## ZrSnS4 (Cmmm)
AM05 results
volume: 23.0 Å³ per atom

## Ca1 Se1 (Fm-3m), at the lattice parameters of PbSe
PBEsol results
hole effective mass mh* harmonically averaged over directions: 0.402 m0

## Al1 La1 Nb2 O8 (C2)
LDA results
E_form: -3.16 eV per atom

## Ge1 In2 Na2 S6 (Cc), +1.6% strain along [001], no Poisson relaxation
PBEsol results
calculated VBM–CBM gap: 2.24 eV
measured: unstrained Ge1 In2 Na2 S6 (Cc): band gap 3.17 eV (powder, 298 K, UV-vis diffuse reflectance)

## Al1 In3 O6 (R32), R3 site ordering, fraction of unlike pairs = 38%
SevenNet-0 (machine-learned potential) results
bulk modulus B: 161 GPa

## S3 Se1 Ti2, sheet, uniaxial ε = -1% along the shortest lattice translation
PBE results
remark: doubtful
ionization potential (IP): 6.29 eV

## I3 Sc1 (P-31m)
HSE06 results
calculated minimum direct band gap: 2.973 eV

## As5 Ga2 In4 P1 (P3m1)
MACE-MPA-0 (machine-learned potential) results
volume: 27.2 Å³ per atom